{"compound": "tetradymite-type Bi2Se2Te", "system": "As substituting for Bi (As_{Bi}), 1 in every 14 substituted", "method": "r2SCAN+rVV10", "calculated width of the largest electronic gap close to EF [eV]": 1.014, "calculated occupied-unoccupied gap [eV]": 1.014, "experiment": "undoped Bi2Se2Te (alloy, R-3m): band gap = 0.25 eV (ARPES at 10-80 K)"}
{"compound": "orthorhombic Zr3Ti2NbSn2Pb", "space_group": "Amm2, no. 38", "method": "PET-OMat-S (machine-learned potential)", "average volume per atom [A^3/atom]": 21.5}
{"compound": "orthorhombic Mg2Rh3Si", "space_group": "Cmmm, no. 65", "system": "neutral Mg monovacancy (V_{Mg}) (next to 6 Mg and 8 Rh), 36 atoms per supercell, pure elements as reference", "method": "DFT-PBEsol", "formation energy [eV]": 3.40}
{"compound": "Y4SiGeS2", "space_group": "I-4m2", "system": "P substituting for Ge, 1 in 4", "method": "PET-MAD-S 1.6 (machine-learned potential)", "substitution energy [eV]": -1.81}
{"compound": "triclinic In2AlGa3As4Sb2", "space_group": "P1, no. 1", "method": "PET-OMAD-S (machine-learned potential)", "K0 [GPa]": 55}
{"compound": "trigonal Nb4V2CN5", "space_group": "P3m1, no. 156", "method": "DFT (r2SCAN)", "density of states within about 0.4 eV of the Fermi energy [states/eV per atom]": 0.328}
{"compound": "Na2TlAs", "space_group": "P21/m", "system": "(010) surface, 9.1 Å film", "method": "optPBE-vdW", "remark": "doubtful: it includes the strain energy of another functional's geometry", "specific surface energy [J m⁻²]": 0.44}
{"compound": "tetragonal Mg2Au2Ag", "space_group": "P4/mbm, no. 127", "method": "DFT-PBEsol", "remark": "doubtful", "density of states within about 0.4 eV of the Fermi energy [states/eV per atom]": 0.285}
{"compound": "SrCu2As2", "space_group": "P4/nmm", "system": "(100) surface, 6.4 Å film", "method": "DFT-PBEsol", "work function φ [eV]": 4.10}
{"compound": "trigonal MgCd4Zn3S8", "space_group": "P3m1, no. 156", "system": "As substituting for S (As_{S}) (site 5 of 8), 1 in every 24 substituted", "method": "ωB97X", "remark": "doubtful: a missing or small moment may come from starting with too little spin, or none", "net μ_spin per cell [μB]": 0.000, "largest local magnetic moment (spin contribution) [μB]": 0.000}
{"compound": "CoPd3PtNi4", "space_group": "Fmm2", "method": "DFT (r2SCAN)", "mean nearest-neighbour (NN) distance of palladium for a coordination number of 12 [Å]": 2.645}
{"compound": "rhombohedral Na2Li2SrP2(11-20) slab", "space_group": "R-3m, no. 166", "system": "thickness t = 11.1 Å", "method": "hybrid DFT (HSE06)", "calculated lowest direct band-gap energy E_dir [eV]": 1.538}
{"compound": "orthorhombic Ag2O3(110) slab", "space_group": "Fdd2, no. 43", "system": "thickness t = 16.2 Å", "method": "r2SCAN+D4", "specific surface energy [J m⁻²]": 1.77}
{"compound": "tetragonal Ba2SnBi2", "space_group": "P4/mbm, no. 127", "system": "neutral Ba monovacancy (V_{Ba}), 30 atoms/cell", "method": "DFT-PBEsol", "density of states within about 0.4 eV of the Fermi energy [states/eV per atom]": 0.478}
{"compound": "tetragonal LiGaS2", "space_group": "I-42d, no. 122", "method": "hybrid DFT (HSE06)", "electron effective mass m* [m_e]": 0.35}
{"compound": "orthorhombic KLiAg2I4", "space_group": "I222, no. 23", "method": "DFT (r2SCAN)", "median energy of optical transitions [eV]": 6.684}